Within PBE+D3(BJ), NaLiSe$_2$ in P6$_3$/mmc, #194 (remark: doubtful: it includes the strain energy of another functional's geometry) is found to have an energy difference ΔE with respect to the P3m1 arrangement having 50% dissimilar-atom pairs of -8.439 meV per atom.
Within GGA-PBE, Zn$_2$PbSn in Pm, #6 is found to have an average distance from the Sn site to its 7 nearest neighbors of 3.054 Å.
Within GGA-PBEsol, a 2D sheet of Mo$_3$S$_5$Te (strained +2% along both in-plane axes) (remark: doubtful) is found to have an ionisation energy of 5.2 eV.
KLaHf$_2$O$_6$ in Amm2, #38 was studied in r²SCAN (remark: without LO-TO splitting), where its maximum zone-center phonon frequency (no LO-TO splitting) equals 780 cm⁻¹.
Within r²SCAN, InGa4N5 in I-4 is found to have an effective mass of electrons of 0.14 m₀.
WMoO$_4$ in Cmmm, #65 (under uniaxial strain of -0.75% in the [010] direction) was studied in GGA-PBE, where its longest W bond length in the first coordination shell equals 2.034 Å and its mean strain normal to the load axis equals 0.125 %.
Within r²SCAN, monoclinic CN2Ta2W in Pm is found to have an average volume per atom of 11 A^3/atom.
NbH (niobium monohydride) in I4/mmm, #139 ((001) plane strained biaxially by +0.75%) was studied in r²SCAN, where its a-axis lattice constant equals 3.232 Å, its cell parameter along the c axis equals 3.886 Å, its volumetric mass density equals 7.685 g/cc, its mean nearest-neighbour (NN) spacing equals 1.943 Å, its d$_{min}$(H–first shell) equals 1.943 Å and its longest H bond length in the first coordination shell equals 1.943 Å. Experimentally, unstrained NbH (phase not stated) has a density of 7.6 g/cm³.
Ce$_3$Hg in I4/mmm, #139 was studied in GGA-PBEsol, where its average volume per atom equals 25 A^3/atom.
Within GGA-PBEsol, SrAuSi$_3$ in I4mm, #107 ((001) plane strained biaxially by +1.5%) is found to have a density of states within about 0.2 eV of the Fermi energy of 0.281 states/eV per atom and a mean biaxial stress (tension positive) of 2.011 GPa.
Within GGA-PBEsol, AgAu3O2 in R-3m is found to have a volumetric mass density of 11.75 g/cc, a mean nearest-neighbour (NN) spacing of 2.065 Å, an a-axis lattice constant of 6.001 Å and an average distance from the Au site to its 2 nearest neighbors of 2.026 Å.
SnGe in P6$_3$mc, #186 (under uniaxial strain of -2.4% in the [0001] direction) was studied in MACE-MPA-0 (machine-learned potential), where its lowest zone-centre optic mode frequency (negative when imaginary) equals 49.53 cm⁻¹.
AgCu2Al in Imm2 (-2.4% uniaxial strain along [001]) was studied in GGA-PBEsol, where its a-axis lattice constant equals 3.720 Å, its unit-cell parameter b equals 3.820 Å, its cell parameter along the c axis equals 22.63 Å, its volumetric mass density equals 8.115 g/cc, its mean nearest-neighbour (NN) spacing equals 2.603 Å and its d$_{min}$(Ag–first shell) equals 2.653 Å.
Within GGA-PBE, BaHfH$_6$ in R$\bar{3}$m, #166 (1.5 GPa) is found to have an a-axis lattice constant of 3.579 Å, a cell parameter along the c axis of 19.57 Å, a volumetric mass density of 7.384 g/cc, a mean nearest-neighbour (NN) spacing of 2.033 Å, a d$_{min}$(Hf–first shell) of 1.956 Å and a longest Hf bond length in the first coordination shell of 2.168 Å.
KLiSnN2 in P-4m2 was studied in GW (G0W0 from PBEsol), where its calculated minimum direct band gap equals 1.434 eV.
LaRu$_3$Si$_2$ in P6/mmm, #191 ((0001) plane strained biaxially by -1.2%) was studied in PET-OMAD-S (machine-learned potential), where its average volume per atom equals 16 A^3/atom. When unstrained LaRu3Si2 (P63/m) is measured, the volume is 16.55 Å³/atom (diffraction).
Within GGA-PBE, KYGa2Sb2 in Pmm2 (at 3 GPa) is found to have an a-axis lattice constant of 3.986 Å, a unit-cell parameter b of 4.248 Å, a cell parameter along the c axis of 9.497 Å, a volumetric mass density of 5.278 g/cc, a mean nearest-neighbour (NN) spacing of 2.851 Å and a d$_{min}$(Ga–first shell) of 2.585 Å.
Within DFT-LDA, YGa2 in P6/mmm (+3% uniaxial strain along [0001]) is found to have a lowest zone-centre optic mode frequency (negative when imaginary) of -39.97 cm⁻¹.
MnFe$_2$PtB$_2$ in Cmm2, #35 was studied in SevenNet-l3i5 (machine-learned potential), where its ΔE$_f$ equals -0.3 eV/atom.
Within GGA-PBEsol, HgF2 in Fm-3m is found to have an average volume per atom of 14 A^3/atom. Experimentally, HgF2 (Fm-3m) has a volume of 14.17 Å³/atom (diffraction).
Within GGA-PBE, CaCoO$_2$ in P4/mmm, #123 (under uniaxial strain of -0.8% in the [100] direction) is found to have a calculated E$_{gap}$ of 0.0 eV.
TaPtSe$_4$ in P2/m, #10 was studied in r2SCAN+rVV10, where its density of states within about 0.2 eV of the Fermi energy equals 0.538 states/eV per atom.
TaMoCo$_4$ in F$\bar{4}$3m, #216 was studied in GGA-PBEsol, where its ΔE$_f$ equals -0.1 eV/atom.
Si2GeSn in R3m was studied in DFT-LDA, where its lowest zone-centre optic mode frequency (negative when imaginary) equals 61.05 cm⁻¹.
Within GGA-PBEsol, CaSrSn$_2$O$_6$ in P4/mmm, #123 (12 GPa) is found to have an average volume per atom of 12 A^3/atom.
CrMoN2 in Pmm2 was studied in SevenNet-0 (machine-learned potential), where its ΔE$_f$ equals -0.4 eV/atom.
CsLiNiF$_6$ in F$\bar{4}$3m, #216 was studied in GGA-PBEsol, where its calculated minimum direct band gap equals 1.790 eV.
cubic barium zirconate in Pm$\bar{3}$m, #221 was studied in GW (G0W0 from PBEsol), where its calculated E$_{gap}$ equals 4.7 eV. Experimentally, it has a band gap of 5.3 eV (cubic perovskite).
Within GGA-PBE, B2 cesium chloride ((001) plane strained biaxially by -0.75%) (remark: without LO-TO splitting) is found to have a maximum zone-center phonon frequency (no LO-TO splitting) of 78 cm⁻¹. As measured, CsCl (Pm-3m) has a highest zone-centre phonon of 101 cm⁻¹ (film, far-infrared transmission).
Within PBE+U, Sm$_2$MnRhO$_6$ in P2$_1$/c, #14 is found to have an average volume per atom of 12 A^3/atom.
Within MS2, Zr$_3$Al$_3$C$_5$ in P6$_3$/mmc, #194 is found to have an average volume per atom of 12 A^3/atom.
Hf$_5$N$_5$O$_2$ in C2/m, #12 was studied in GGA-PBE, where its ΔE$_f$ equals -2.0 eV/atom.